Crystal	Space group	lab value	Method	Result
RbSb	P212121	band gap = 0.88 eV	HSE	computed Eg^dir 1.13 eV
lithium titanium silicate	Pmn21	-	r²SCAN	computed Eg^dir 4.12 eV
ZnZrNI3	Pmmn	-	HSE	computed Eg^dir 1.76 eV; computed SOC-corrected band gap 1.55 eV
K2NaVO4	P21/m	-	HSE	computed Eg^dir 5.66 eV
GeAs	P63/mmc	GeAs (monoclinic layered, C2/m): band gap = 0.8 eV (single crystal, 77 K, scanning tunnelling spectroscopy)	HSE	computed Eg^dir 1.04 eV
CdZr(BO3)2	R-3	-	r²SCAN	computed Eg^dir 4.87 eV
BaPdS2	Cmcm	-	HSE	computed Eg^dir 1.31 eV
potassium dititanate	C2/m	-	HSE	computed Eg^dir 5.05 eV
Rb2NaTlF6	Fm-3m	-	HSE	computed Eg^dir 5.69 eV
W2O3(BO3)2	Pc	-	HSE	computed Eg^dir 4.01 eV
lithium hexafluoroaluminate	C2/m	-	r²SCAN	computed Eg^dir 8.36 eV
2H-LiNbSe2	P63/mmc	-	HSE	computed Eg^dir 1.76 eV; ρ_calc 5.99 g/cm3; decomposition energy ΔEd (compound minus competing phases) -53 meV per atom
KScSeS	P2/m	-	HSE	computed Eg^dir 2.46 eV
Mg3Br5F	P31m	-	HSE	computed Eg^dir 5.30 eV
Cd2GeSe4	I-42m	-	HSE	computed Eg^dir 2.36 eV
Ba2CaTi3O9	Cmm2	-	HSE	computed Eg^dir 3.75 eV
Ca3La2YO3(BO3)3	P1	-	HSE	computed Eg^dir 5.68 eV
alpha-lithium iodate	-	-	r2SCAN+rVV10	computed Eg^dir 4.26 eV
Li2SrHfF8	I-4	-	HSE	computed Eg^dir 9.52 eV
stannite-type Cu2HgGeTe4	-	density = 6.783 g/cm³ (stannite, 300 K, X-ray)	HSE	computed Eg^dir 0.42 eV; ρ_calc 6.56 g/cm3; decomposition energy ΔEd (compound minus competing phases) -14 meV per atom
CaMg2TeBr4	P-3m1	-	HSE	computed Eg^dir 2.98 eV
FeGa2Te4	I-4	-	HSE	computed Eg^dir 1.84 eV
alpha-manganese sulfide	Fm-3m	density = 4.05 g/cm³ (alabandite, given as specific gravity, natural mineral)	HSE06+D3	computed Eg^dir 3.36 eV; ρ_calc 4.32 g/cm3
barium iodide	Pmn21	-	r2SCAN+rVV10	computed Eg^dir 3.98 eV